DFT results

Compound; Symmetry; System; Method; Remark; Result; experiment
Co2V2O7; Fdd2; transition: either; HSE06 fit to orders; -; Weiss temperature θ from exchange constants fitted to HSE06 spin-configuration energies 23 K; -
ZrTa2O7; Pnma; -; r2SCAN+rVV10; -; heat of formation -3.30 eV per atom; -
ZnAl2SnO6; C2/m; -; r2SCAN+rVV10; -; heat of formation -2.56 eV per atom; -
LiFeP2O7 (100) surface; P-1; -; r2SCAN+U; may be polar; specific surface energy 0.42 J/m²; -
Ca2CuSe3; C2/m; -; DFT-r2SCAN; -; heat of formation -1.49 eV per atom; -
Cs7Pb7O9(BO3); R3; -; DFT-HSE06; -; calculated bandgap 2.73 eV; -
CaCr2O4; Pmma; -; r2SCAN+U; -; atomic volume 11.7 Å³ per atom; CaCr2O4 (Pmmn): volume 11.79 Å³/atom (diffraction)
ordered GeSe0.5S0.5; Pnma; -; rev-vdW-DF2; -; "density ρ 4.88 g/cm³; energy relative to the most stable decomposition products 32 meV per atom"; -
AgZn2AlO4; I-42m; -; DFT-HSE06; -; calculated bandgap 1.92 eV; -
Ti3Ta4W3B8C4N2 (10-15) surface; P-6m2; -; DFT-r2SCAN; -; specific surface energy 3.28 J/m²; -
Cr2SiSe5; P-1; -; r2SCAN+rVV10; -; heat of formation -0.67 eV per atom; -
Fe2Ni2PdAs4; Cm; -; r2SCAN+rVV10; the magnetic order is undecided; total magnetic moment per atom 0.57 μB per atom; -